DFT results

DFT-PBE predicts that WRu2Al (Fm-3m, No. 225) has a wavenumber of the lowest-lying optical phonon at the Brillouin zone centre (negative if imaginary) of 139.9 1/cm.
PET-OMAD-S (machine-learned potential) predicts that Sn3Si5 (P3m1) has a wavenumber of the lowest-lying optical phonon at the Brillouin zone centre (negative if imaginary) of 36.82 1/cm.
DFT (LDA) predicts that Pb3Ge2Si (P3m1, No. 156) (remark: without LO-TO splitting) has a highest optical phonon frequency at Γ of 307 1/cm.
SevenNet-l3i5 (machine-learned potential) predicts that La2YAl3O9 (Cmmm, No. 65) has a mean atomic volume of 10.8 Å3/atom.
HSE03 predicts that Y2Sc2InN5 (C2/m, No. 12) has a computed bandgap of 1.55 eV.
DFT-PBEsol predicts that spinel CuGa2O4 (Fd-3m) has a magnetic moment of 0.14 Bohr magnetons per atom.
DFT-r2SCAN gives MgCo2Mn2O8 (Imm2) a magnetic moment of 0.46 Bohr magnetons per atom.
DFT-PBEsol predicts that NaMnP (P4/nmm, No. 129) has a D_calc of 3.746 g cm⁻³, an average nearest-neighbor distance of 2.471 Å, a length of lattice vector a of 3.707 Å, a c-axis lattice parameter of 7.024 Å and a mean Mn-site bond distance (CN = 4) of 2.268 Å. Experimentally, NaMnP (Cu2Sb type, P4/nmm) has a density of 3.13 g/cm³ (measured density).
DFT-PBE predicts that CuZnO2 (R3m, No. 160) has a N(E) within ~0.2 eV of E_F of 0.681 states/eV per atom, an average Fermi velocity of 2.238 10⁵ m/s, a G_H of 25.54 GPa, a modulus of elasticity (Hill average) of 72.18 GPa, an elastic modulus C11 of 200.0 GPa and an elastic modulus C12 of 126.1 GPa.
PBEsol+D3 gives InGaSb2 (F-43m, No. 216) a ΔH_f of -0.08 eV per atom.
PBE+D3 predicts that CdZnP2S6 (C2, No. 5) (+2% (001) biaxial strain) has a computed bandgap of 1.76 eV.
PW91 gives a sheet of TlBr (+3.2% biaxial strain in its plane) an energy difference ΔE with respect to the unstrained lattice of 7.820 meV atom⁻¹ and an avg. in-plane σ_2D (tension > 0) of 0.702 N/m.
DFT-PBEsol predicts that NbZrTi2O8 (P-4m2, No. 115) has a ΔH_f of -3.02 eV per atom.
SevenNet-0 (machine-learned potential) gives K2TaNbO6 (P4/mmm) a mean atomic volume of 13.2 Å3/atom.
MACE-MPA-0 (machine-learned potential) gives Pt2GeSi (P21, No. 4) (remark: doubtful) a G_H of 36.84 GPa, a modulus of elasticity (Hill average) of 102.5 GPa, a polycrystalline Poisson's ratio ν (Hill average) of 0.392, a longitudinal wave speed c_L in a polycrystal of 4.016 km/s, a transverse acoustic velocity v_T in polycrystalline form of 1.695 km/s and a Debye temperature from elastic constants of 226.9 K.
DFT-PBEsol gives Heusler Ni2MnSn (Fm-3m) an elastic modulus C12 of 156.2 GPa, an elastic modulus C44 of 92.01 GPa, a max. atomic spin moment m_s of 3.411 μB and a polycrystalline Poisson's ratio ν (Hill average) of 0.386.
BLYP predicts that TiS (R-3m) has a N(E) within ~0.2 eV of E_F of 0.809 states/eV per atom.
DFT-PBEsol gives CoNiCu2 (P4mm, No. 99) a ΔH_f of 0.05 eV per atom.
HSE06@PBE gives zirconium oxysulfide (ZrOS) (P213, No. 198) a computed bandgap of 3.77 eV.
r2SCAN+D3(BJ) predicts that 1T-tin diselenide (P-3m1, No. 164) has a computed bandgap of 0.61 eV. In experiments on SnSe2 (P-3m1), the band gap is 0.97 eV (trigonal, indirect).
rev-vdW-DF2 predicts that AlB5N6 (Amm2, No. 38) (pressurized to 1 GPa) (remark: doubtful) has an electron effective mass of 0.96 mₑ.
DFT-PBE gives chalcopyrite LiGaTe2 (I-42d) a hole eff. mass (directional harmonic avg.) of 0.339 mₑ.
DFT (LDA) predicts that beta′-AgZn (-1% uniaxial deformation along [111]) has a mean atomic volume of 14.6 Å3/atom. Experiment gives unstrained AgZn (Pm-3m) a volume of 15.72 Å³/atom (diffraction).
PBE+D3(BJ) gives trigonal tellurium (+1% uniaxial deformation along [1-100]) a mean atomic volume of 32.2 Å3/atom. As measured, unstrained Te (P3121) has a volume of 34.00 Å³/atom (diffraction).
r2SCAN+rVV10 gives Cr2OSI2 (Pmm2, No. 25) (pressurized to 3 GPa) a max. atomic spin moment m_s of 3.082 μB.
AM05 gives niobium(V) oxide (Nb2O5) (Pmmn, No. 59) (remark: doubtful: it includes the strain energy of another functional's geometry) a ΔH_f of -2.68 eV per atom. As measured, Nb2O5 (monoclinic) has a formation enthalpy of -1897 kJ/mol, or -2.809 eV/atom (298 K).
GFN1-xTB (tight binding) gives GeSi3 (Pmma, No. 51) a mean atomic volume of 22.5 Å3/atom.
SCAN predicts that GeBiSb3Te7 (P3m1, No. 156) (remark: doubtful: it includes the strain energy of another functional's geometry) has a ΔH_f of -0.10 eV per atom.
DFT-PBE gives a sheet of MoO2Br2 (+0.5% biaxial strain in its plane) (remark: doubtful) a longest Mo–neighbour distance in the first coordination sphere of 1.752 Å.
DFT-HSE06 gives HfTi3O8 (Cmmm) (+3% biaxial strain in the (100) plane) a computed bandgap of 3.31 eV.
PET-OMat-S (machine-learned potential) predicts that HMnO2 (P21/c) (+1.5% uniaxial strain along [100]) has a mean atomic volume of 9.0 Å3/atom. As measured, unstrained HMnO2 (Pnma) has a volume of 8.72 Å³/atom (diffraction).
DFT-HSE06 gives SnSi4Ge5 (I-4m2, No. 119) (+3% (001) biaxial strain) a computed lowest direct bandgap of 0.521 eV.